Computed values

| crystal | symmetry | system | functional | remark | result | experiment |
|---|---|---|---|---|---|---|
| NiCuAl2 | P-6m2 | - | PET-OMat-S (machine-learned potential) | - | compression modulus 123 GPa | - |
| fluorite-type cobalt disilicide | - | -3% uniaxial strain along [111] | r2SCAN | doubtful | ΔE vs. the undeformed cell 10.05 meV atom⁻¹ | - |
| Au2HgSiTe4 | I-42m, No. 121 | - | r²SCAN+D3(BJ) | - | computed band gap Eg 0.00 eV | - |
| K-Ba-Au-Al compound KBaAu2Al2 | Cm, No. 8 | - | PET-OMat-S (machine-learned potential) | - | GH 13.87 GPa; aggregate Young's modulus Y (VRH) 36.31 GPa | - |
| zinc-blende magnesium telluride | - | - | PET-OMat-S (machine-learned potential) | - | mean atomic volume 34.5 Å³ per atom | MgTe (P63mc): volume 32.42 Å³/atom (diffraction) |
| CuHg3 | Pm-3m | - | LDA | - | density of states within about 0.2 eV of the Fermi energy 0.323 states/eV per atom; average vF 11.21 10⁵ m/s | - |
| nickel titanium tin oxide Ni4TiSnO8 | F-43m, No. 216 | - | MACE-MPA-0 (machine-learned potential) | not the ground state; without LO-TO splitting | highest-frequency Γ mode without LO–TO splitting 648 cm-1 | - |
| sodium tantalum niobium oxide Na2TaNbO6 | R3, No. 146 | - | MACE-MPA-0+D3(BJ) (machine-learned potential) | - | GH 42.71 GPa; aggregate Young's modulus Y (VRH) 109.2 GPa; C11 196.5 GPa; C12 87.88 GPa; C13 30.99 GPa; C33 106.3 GPa | - |
| GeSi3 | R3m | - | HSE03 | - | computed band gap Eg 0.93 eV | - |
| TaNb4N5 | Cm | - | PBEsol | - | density of states within about 0.2 eV of the Fermi energy 0.101 states/eV per atom | - |
| zirconium titanium oxide ZrTi3O8 | C222, No. 21 | +1.6% biaxial strain in the (010) plane | PBE | - | maximum first-shell bond length around oxygen 2.110 Å; strain component in the direction normal to (010) -2.152 % | - |
| GaSbCl3I3 | P3 | - | PBEsol+D3(BJ) | - | computed band gap Eg 1.66 eV | - |
| CoNi3Si8 | P4/mmm | +1% biaxial strain in the (001) plane | LDA | - | computed band gap Eg 0.00 eV | - |
| hafnium titanium niobium oxide Hf2TiNbO8 | Cm, No. 8 | - | PBEsol | - | mean distance between the Nb site and its first-shell neighbors 1.822 Å | - |
| rock-salt indium nitride | - | - | rSCAN | - | Poisson's ratio (Hill) 0.255; speed of sound (longitudinal, polycrystalline) 6.243 km s⁻¹; transverse wave speed cT in a polycrystalline solid 3.579 km s⁻¹; Debye temperature ΘD from the average sound velocity 509.4 K | InN (P63mc): Debye temperature 660 K (calorimetric, fit over narrow temperature range, heat capacity Debye fit) |
| Sn4SSeTe2 | Pm, No. 6 | - | r²SCAN+rVV10 | doubtful | conduction-band effective mass 0.21 m₀ | - |